Q: What does r²SCAN give for full-Heusler MnCo2Al?
A: The mean atomic volume is 11.3 Å3/atom.

Task: estimate the WC result for Li5InO4 [P2/m].
Answer: mean atomic volume 9.3 Å3/atom

Task: estimate the MEAM (force field) result for hexagonal close-packed metallic lead (input structure in space group C2/m).
Answer: mean atomic volume 30.3 Å3/atom
When Pb (P63/mmc) is measured, the volume is 29.31 Å³/atom (diffraction).

Q: What does GGA-PBEsol give for ordered Zn0.25Cd0.25Hg0.5S [I-4]?
A: The mean atomic volume is 23.5 Å3/atom.

Task: estimate the MS1 result for ordered AlP0.5As0.5 [P-4m2] (pressure: 1 GPa).
Answer: mean atomic volume 21.6 Å3/atom

Q: What does r²SCAN give for NiCoO2 [R-3m]?
A: The mean atomic volume is 9.4 Å3/atom.

Task: estimate the HSE result for MgLi2SnTe4 [I-4] (pressure: 2 GPa).
Answer: mean atomic volume 30.7 Å3/atom

Q: What does LAK give for MoGe [P213]?
A: The mean atomic volume is 15.8 Å3/atom.

Task: estimate the HSE result for Na2ZnGeS3Te [Cm].
Answer: mean atomic volume 24.4 Å3/atom

Q: What does WC give for copper(II) oxide (CuO) [P42/mmc]?
A: The mean atomic volume is 10.8 Å3/atom.
In the lab, CuO (C2/c) shows a volume of 9.85 Å³/atom (diffraction).

Q: What does AM05 give for chalcopyrite copper gallium telluride?
A: The mean atomic volume is 27.8 Å3/atom.

Q: What does PET-OMAD-S (machine-learned potential) give for YAl3O6 [R3] (+2.25% uniaxial strain parallel to [0001])?
A: The mean atomic volume is 9.8 Å3/atom.

Q: What does Stillinger-Weber (force field) give for Cd3Hg3Se2S4 [Cm]?
A: The mean atomic volume is 25.9 Å3/atom.

Task: estimate the GGA-PBEsol result for AcHgO6I [P312].
Answer: mean atomic volume 15.5 Å3/atom

Q: What does r²SCAN give for AgAlSiSe4 [I-4] (+2% uniaxial strain parallel to [001])?
A: The mean atomic volume is 24.8 Å3/atom.

Q: What does HSE give for silver aluminium telluride (AgAlTe2) [P3m1]?
A: The mean atomic volume is 26.9 Å3/atom.
As measured, AgAlTe2 (I-42d) has a volume of 29.31 Å³/atom (diffraction).

Task: estimate the GGA-PBEsol result for TaNi6Ga [P4/mmm].
Answer: mean atomic volume 11.4 Å3/atom

Q: What does HSE give for BeCd3SeTe3 [R3m]?
A: The mean atomic volume is 30.7 Å3/atom.

Q: What does DFT-LDA give for BeInAlSe4 [I-4]?
A: The mean atomic volume is 23.0 Å3/atom.

Task: estimate the r²SCAN result for Ba3Sr [Fm-3m].
Answer: mean atomic volume 62.7 Å3/atom

Q: What does vdW-DF3-opt1 give for YCdInO4 [R3m]?
A: The mean atomic volume is 15.1 Å3/atom.

Q: What does GGA-PBEsol give for BaMg2Cu2 [I4/mmm]?
A: The mean atomic volume is 22.7 Å3/atom.

Q: What does MACE-MPA-0+D3(BJ) (machine-learned potential) give for MgYScHfO6 [R3] (-3.6% (0001) biaxial strain)?
A: The mean atomic volume is 11.7 Å3/atom.

Task: estimate the optB88-vdW result for BaSr3O4 [Pm-3m] (-1% biaxial strain in the (001) plane).
Answer: mean atomic volume 18.2 Å3/atom